Calculated properties

α-BiB3O6 in C2 | BLYP (remark: it relaxed far from the starting structure) | heat of formation -2.24 eV atom⁻¹
niningerite (magnesium monosulfide) | PBE0 | bulk elastic modulus 80 GPa [measured: bulk modulus = 78.9 GPa]
VAgRb2S4 in Fddd, no. 70 | HSE06+D3 | cell parameter a 5.753 Å | cell length b 13.042 Å | c-axis lattice parameter 22.382 Å [measured: a = 5.82, b = 13.359, c = 23.184 Å (diffraction, on the paper's own axes)]
Sr2Co2O5 in Ima2 | HSEsol | atomic volume 12.9 Å^3/atom [measured: volume = 13.36 Å³/atom (diffraction)]
BiKSe2 in R-3m, no. 166 | DFT (PBEsol) | atomic volume 29.6 Å^3/atom [measured: volume = 30.22 Å³/atom (298 K, diffraction)]
tetradymite-type Sb2Te2Se in R-3m, no. 166 | r2SCAN+D3 | calculated minimum direct band gap 0.20 eV [measured: band gap = 0.34 eV (296 K, optical transmission)]
delta-Er2S3 in P21/m | HSE06+D3 | cell parameter a 9.968 Å | cell length b 3.916 Å | c-axis lattice parameter 17.199 Å | interaxial angle β 98.75 °
calcite-type nickelous carbonate | r2SCAN+D3 (remark: D3 may have made this false) | heat of formation -1.42 eV atom⁻¹ [measured: formation enthalpy = -664 kJ/mol (298 K)]
bismuth orthoniobate in Pnna, no. 52 | RPBE | atomic volume 15.2 Å^3/atom [measured: volume = 13.83 Å³/atom (diffraction)]
Fe4O5 in Cmcm | r2SCAN+D3 | net magnetization 0.49 μ_B/atom
dicalcium magnesium disilicate in P-421m, no. 113 | MS2 | heat of formation -3.04 eV atom⁻¹ [measured: formation enthalpy = -3.336 eV/atom (akermanite, 298 K)]
CdI2-type cobaltous iodide, r2SCAN+U+rVV10 relaxed structure | mTASK | calculated minimum direct band gap 2.24 eV
cubic diamond (carbon) | r2SCAN-L | atomic volume 5.7 Å^3/atom [measured: volume = 5.67 Å³/atom (323 K, diffraction)]
Fe14Y2B in P42/mnm, no. 136 | PBE+D3 | net magnetization 1.74 μ_B/atom [measured: saturation moment per atom = 1.74 μB (magnetisation measurement)]
NaInTe2 in I4/mcm | DFT-LDA | atomic volume 28.9 Å^3/atom [measured: volume = 31.53 Å³/atom (diffraction)]
monoclinic copper difluoride | BLYP | heat of formation -1.64 eV atom⁻¹ [measured: formation enthalpy = -126.9 kcal/mol, or -1.834 eV/atom (298 K)]
zinc-blende indium monoarsenide | rVV10 | bulk elastic modulus 48 GPa [measured: bulk modulus = 59.2 GPa (4-coordinated)]
LiGdF4 in I41/a | BEEF-vdW | spin contribution to the Gd magnetic moment 6.86 Bohr magnetons
Cu3KS2 in C2/m, no. 12 | SCAN | calculated minimum direct band gap 0.83 eV [measured: band gap = 1.46 eV (powder, UV-vis absorption)]
CaC2-type lutetium dicarbide | r2SCAN0 | atomic volume 12.8 Å^3/atom
catangasite (calcium tantalum gallium silicate) | rVV10 | cell parameter a 8.192 Å | c-axis lattice parameter 5.030 Å [measured: a = 8.107, c = 4.982 Å (single crystal, single-crystal X-ray diffraction)]
orpiment (arsenious sulfide) | vdW-DF-cx | cell parameter a 4.043 Å | cell length b 9.416 Å | c-axis lattice parameter 12.214 Å | interaxial angle β 108.89 ° [measured: a = 4.22, b = 9.57, c = 11.46 Å (monoclinic layered orpiment, powder XRD, on the paper's own axes)]
barium manganese trioxide in P63mc, no. 186 | DFT-LDA (remark: the highest polar mode's) | νTO(Γ) 624 1/cm
SnBaS2 in P21/c, no. 14 | MS2 | atomic volume 29.5 Å^3/atom [measured: volume = 28.57 Å³/atom (diffraction)]